Calculated properties

At the SevenNet-0 (machine-learned potential) level, cubic NiO (Fm-3m, No. 225) ((001) in-plane biaxial strain of +0.8%) (remark: not the ground state) shows a volume per atom of 10 Å³/atom. Measurements on unstrained NiO (Fm-3m) find a volume of 9.08 Å³/atom (diffraction).
According to PBEsol, tetragonal Ni₄Co₄N (I4/mmm, No. 139) (uniaxially strained by +3.6% along [001], zero transverse strain) has a mean nearest-neighbor separation of 2.003 angstrom, a d_min(Ni–first shell) of 1.910 angstrom and a maximum distance from Ni to its first-shell neighbors of 2.567 angstrom.
According to SCAN+rVV10, cubic Cu₄AgTa (F-43m, No. 216) has a calculated energy gap of 0.0 eV.
At the DD-RSH-CAM level, monoclinic C₇H₄Br₂Se (P2₁/m, No. 11) shows a calculated energy gap of 2.5 eV.
According to HISS, tetragonal UGeSe (I4/mmm, No. 139) (+0.5% strain applied along the [001] axis) has a largest atomic spin magnetic moment of 2.313 μ_B. Experiment gives unstrained UGeSe (UGeTe type, I4/mmm) an ordered moment of 0.3 μB (for U).
According to HSE06, A15 SnNb₃ has a volume per atom of 18 Å³/atom. In experiments on it, the volume is 18.64 Å³/atom (diffraction).
At the PBEsol+D3(BJ) level, C2H12Al2N2 (P21/c) (remark: doubtful: it includes the strain energy of another functional's geometry) shows a ΔH_f of -0.2 eV atom⁻¹.
At the PBEsol level, Cs2NaRhF6 (Fm-3m) shows a photon energy at which the absorption coefficient reaches 10 μm⁻¹ of 5.151 eV, an optical reflectance for 589 nm light of 6.939 %, a refractive index n (λ = 589 nm) of 1.715, an optical extinction coefficient at a wavelength of 589 nm of 0.018, a refractive index n (λ = 193 nm) of 2.377 and an optical extinction coefficient at a wavelength of 193 nm of 1.737.